Calculations on BaIrO3 (Pm-3m) with B3LYP yield a cell parameter a of 4.064 Å. Experimentally, BaIrO3 (Pm-3m) has a = 4.101 Å (diffraction).
Calculations on corundum-type Cr2O3 with PBE0 (remark: of the electrons alone, at long wavelengths) yield a refractive index of 2.28 and a birefringence magnitude of 0.0392. When it is measured, the refractive index is 2.5 (at 589.3 nm, 293 K).
With vdW-DF-cx, we obtain for hcp Re (P63/mmc) a P-wave velocity of 5.48 km s⁻¹, a shear sound velocity of 2.95 km s⁻¹ and a Debye temperature (ΘD) of 401 K. Measurements on it find a longitudinal speed of sound of 5.3 km/s, a transverse speed of sound of 2930 m/s (hcp) and a Debye temperature of 430 K (compiled low-temperature limit).
With B3LYP, we obtain for cubic TaKO3 a highest vibrational frequency at Γ including longitudinal-transverse optical splitting of 785 cm⁻¹.